DFT results

We ran PBEsol on ZrPbO3 (space group #38) and found that its atomic volume is 14 Å^3/atom. Experiment gives it a volume of 14.36 Å³/atom (diffraction). When ordered Li3OCl0.5Br0.5 (space group #123) ((001)-plane biaxial strain: +2%, cell clamped out of plane) is calculated with PBEsol, the E(ε) − E(0) is 3.565 meV atom⁻¹ and the direction-averaged in-plane stress σip (positive for tension) is 2.345 GPa. When orthorhombic CaCl2 (space group #58) is calculated with SevenNet-0 (machine-learned potential) (remark: without LO-TO splitting), the maximum zone-center phonon frequency (no LO-TO splitting) is 236 1/cm. We ran PET-OMat-S (machine-learned potential) on Ni2Pt2Fe3Mn (space group #47) and found that its bulk modulus B0 is 126 GPa. When FeMn (space group Pm-3m) (at 10 GPa) is calculated with PBEsol, the net magnetic moment μ is 1.5 Bohr magnetons per atom. We ran HSE06@PBE on BaCa2F6 (space group P-3m1) (P3m1 order with 33% unlike pairs) and found that its calculated VBM–CBM gap is 8.9 eV. When PtCo10Fe3 (space group #156) is calculated with SevenNet-l3i5 (machine-learned potential), the modulus of rigidity (Hill average) is 106.0 GPa, the polycrystalline Young's modulus (Hill) is 223.0 GPa, the single-crystal elastic constant C11 is 192.4 GPa, the single-crystal elastic constant C12 is 9.25 GPa, the single-crystal elastic constant C13 is 2.20 GPa and the single-crystal elastic constant C33 is 362.9 GPa. We ran LDA on Ru2WTa (space group #47) (at p = 5 GPa) and found that its atomic volume is 15 Å^3/atom. When Ga3NPAs (space group #156) (+1.2% equibiaxial strain in (11-20)) is calculated with PET-OMAD-S (machine-learned potential), the atomic volume is 18 Å^3/atom. We ran LDA on rutile TiO2 (space group P42/mnm) (+3% biaxial strain in the (110) plane, other dimensions held) and found that its lowest optical phonon frequency at Γ (imaginary shown as negative) is -204.2 1/cm, its ε∞ (isotropic average) is 8.241 and its directionally averaged long-wavelength refractive index is 2.871. In the lab, unstrained TiO2 (rutile, P42/mnm) shows an electronic permittivity of 7.37 (weighted mean over directions) and a refractive index of 2.584 (at 618 nm). When BaCl2 (space group Pnma) (-2.25% biaxial strain in the (100) plane) is calculated with PBEsol+D3(BJ), the atomic volume is 27 Å^3/atom. When unstrained BaCl2 (Pnma) is measured, the volume is 29.24 Å³/atom (diffraction). When ZrSeTe (space group #187) is calculated with PBE+D3(BJ), the formation energy from the elements is -1.0 eV/atom. We ran MACE-MPA-0+D3(BJ) (machine-learned potential) on P-AuBr (+2.4% equibiaxial strain in (001)) and found that its atomic volume is 28 Å^3/atom. Experimentally, unstrained AuBr (P42/ncm) has a volume of 28.02 Å³/atom (diffraction). When CuAgZr4 (space group #12) (+1.5% equibiaxial strain in (010)) is calculated with PBEsol, the density of states within about 0.2 eV of the Fermi energy is 0.689 states/eV per atom, the E(ε) − E(0) is 4.716 meV atom⁻¹ and the direction-averaged in-plane stress σip (positive for tension) is 2.623 GPa. When AlB7N8 (space group Imm2) is calculated with GFN1-xTB (tight binding) (remark: doubtful: it relaxed to a cell whose proportions differ from the given one's by over 8%), the atomic volume is 11 Å^3/atom. When ordered Ge0.5Si0.5O2 (space group #164) is calculated with PBE, the formation energy from the elements is -2.1 eV/atom. When ordered Sn0.25Ge0.75S0.5Se0.5 (space group #6) is calculated with WC, the orientationally averaged effective hole mass (harmonic average) is 0.553 m_e. We ran LDA on 2H-GaAs and found that its speed of sound (longitudinal, polycrystalline) is 4.990 km/s, its isotropic aggregate VS is 2.848 km/s and its elastic-constant Debye temperature TD is 334.7 K. Experiment gives GaAs (F-43m) a longitudinal speed of sound of 5.24 km/s, a transverse speed of sound of 3.35 km/s (300 K) and a Debye temperature of 344 K (0 K). We ran LDA on ordered Sn0.5Ge0.5O (space group #129) ((001)-plane biaxial strain: +1.5%, cell clamped out of plane) and found that its calculated min. direct gap is 1.832 eV. When Re3Mn3Pt2 (space group Amm2) is calculated with WC (remark: doubtful), the density of states within about 0.2 eV of the Fermi energy is 0.457 states/eV per atom. When CdK2SiSe4 (space group #82) is calculated with HSE06@PBE, the calculated VBM–CBM gap is 2.8 eV. We ran PBEsol on Fe5PtNi4 (space group P4/mmm) (+5.4% shear strain between [100] and [001]) and found that its density of states within about 0.2 eV of the Fermi energy is 0.660 states/eV per atom, its spin polarization near EF is -44.57 %, its largest single-site spin moment (m_max) is 2.631 μ_B, its E(ε) − E(0) is 14.52 meV atom⁻¹ and its σ_shear is 7.481 GPa. We ran r2SCAN on NiRhCo2P2 (space group #189) and found that its net magnetic moment μ is 0.3 Bohr magnetons per atom. We ran PBE on NiPd2CoFe2 (space group #38) (+1.5% uniaxial strain parallel to [010]) and found that its atomic volume is 13 Å^3/atom.